Within PET-OMat-S (machine-learned potential), Al₄N₂PAs in I4̄2m is found to have a V/N of 16 Å³ per atom. Within rigid-ion Morse (force field), Mg2Zr3TiO10 in Cm is found to have a V/N of 13 Å³ per atom. Within DFT (LDA), ZrAuSn2 in P4/mmm is found to have a V/N of 20 Å³ per atom. In experiments on ZrAl3 (I4/mmm), the volume is 17.28 Å³/atom (diffraction). L12 ZrAl₃ in Pm3̄m was studied in PET-OMat-S (machine-learned potential), where its V/N equals 17 Å³ per atom. Ni₂MnCu in C2/c was studied in DFT-HSE06 (remark: not the ground state), where its V/N equals 13 Å³ per atom. SrAuO₂ in P4/mmm was studied in optPBE-vdW, where its V/N equals 16 Å³ per atom. Sn₃PbF₄Br₄ in Cm was studied in rVV10, where its V/N equals 26 Å³ per atom. LiBaGaSb₂ in I4̄m2 was studied in MACE-MPA-0 (machine-learned potential), where its V/N equals 29 Å³ per atom. Measurements on unstrained Cu3AsS4 (Pmn21) find a volume of 18.37 Å³/atom (diffraction). Cu3AsS4 in P-43m (+0.8% biaxial strain in the (001) plane) was studied in rMS-RPBEl, where its V/N equals 19 Å³ per atom. Within DFT-PBEsol, Au2CuAgIn8 in I4/mmm is found to have a V/N of 23 Å³ per atom. As measured, PtS (P42/mmc) has a volume of 18.36 Å³/atom (diffraction). Within DFT-r2SCAN, cooperite (PtS) is found to have a V/N of 19 Å³ per atom. Within DFT-r2SCAN, HfZrSn2Se8 in I-4m2 is found to have a V/N of 28 Å³ per atom. TiRh₂Ni in P4/mmm was studied in DFT-r2SCAN, where its V/N equals 13 Å³ per atom. Within SevenNet-l3i5 (machine-learned potential), Mg2LaZn2 in I4/mmm (-2% biaxial strain in the (110) plane) is found to have a V/N of 23 Å³ per atom. Within revTPSS, NbFeP in F4̄3m is found to have a V/N of 14 Å³ per atom. Zr₂Ge in I4/mcm was studied in DFT-HSE06, where its V/N equals 20 Å³ per atom.